## Ca8SnGeP2 (I4/mmm), at 3 GPa
HSEsol results
theoretical E_gap: 0.00 eV

## tantalum vanadium nitride (Ta4VN5) (P-6m2, no. 187)
HSE06 results
theoretical E_gap: 0.00 eV

## yttrium orthoniobate (YNbO4) (C2/m, no. 12)
HSE06 results
theoretical E_gap: 4.88 eV
measured: YNbO4 (C2/c): band gap = 4.1 eV (powder, absorption edge and luminescence excitation)

## Ga4P2AsSb (P-4m2, no. 115), using the In4P2AsSb cell parameters
sX-LDA results
theoretical E_gap: 0.00 eV

## YVO4 (P4/nbm)
r²SCANh results
theoretical E_gap: 3.45 eV
measured: YVO4 (I41/amd): optical gap = 4.0 eV (approximate absorption edge)

## tungsten zinc oxide (W2ZnO4) (Fd-3m, no. 227)
HISS results
theoretical E_gap: 0.00 eV

## AlTeAt (P-1, no. 2)
HISS results
theoretical E_gap: 2.22 eV

## indium aluminum nitride (InAl2N3) (P-3m1, no. 164), [1-100] axis strained uniaxially by +3%
HSE06 results
theoretical E_gap: 3.61 eV

## YHgO6I (P312)
PBEsol results
theoretical E_gap: 1.28 eV

## indium aluminum arsenide (In3Al2As5) (R3m, no. 160), [0001] axis strained uniaxially by +3%
HSE06 results
theoretical E_gap: 0.75 eV

## barium fluosilicate (BaSiF6) (Fm-3m, no. 225), +1.5% equibiaxial strain in (001)
HSE06 results
theoretical E_gap: 8.91 eV

## platinum zinc nitride (Pt6Zn2N) (Fm-3m, no. 225), using the Ni6Zn2N cell parameters
PBEsol results
theoretical E_gap: 0.00 eV

## lithium barium zirconium oxide (Li2BaZrO4) (I-42m, no. 121)
HSE06 results
theoretical E_gap: 5.65 eV

## barium strontium magnesium arsenide (BaSrMgAs2) (Cmc2_1, no. 36)
HISS+SOC results
theoretical E_gap: 1.71 eV

## potassium tin sulfide (KSnS3) (P-1, no. 2)
PBEsol results
theoretical E_gap: 1.35 eV

## zinc-blende GaN (F-43m), +0.75% uniaxial strain along [111]
WC results
theoretical E_gap: 1.61 eV
measured: unstrained GaN (zincblende, F-43m): band gap = 3.3 eV (low temperature)

## MgTi4AlC2 (P-6m2)
HSE06 results
theoretical E_gap: 0.00 eV

## magnesium beryllium zinc telluride (MgBeZnTe3) (P3m1, no. 156)
TASK results
theoretical E_gap: 3.28 eV

## Ba6Se3Te2S (C2/m, no. 12)
r2SCAN results
theoretical E_gap: 2.16 eV

## Ge2Si (P3m1), -1.5% biaxial strain in the (0001) plane
HSE06 results
theoretical E_gap: 0.97 eV

## ScGeSe3 (Cmc21), +1% biaxial strain in the (010) plane, other dimensions held
rVV10 results
theoretical E_gap: 0.00 eV

## K2NiF4-type ZrBa2O4, -3% equibiaxial strain in (001)
RS-DDH+SOC results
theoretical E_gap: 5.48 eV

## Hg3S2Te (Imm2)
HISS results
theoretical E_gap: 0.23 eV

## Pt4AuCu (P4/mmm)
HSE06 results
theoretical E_gap: 0.00 eV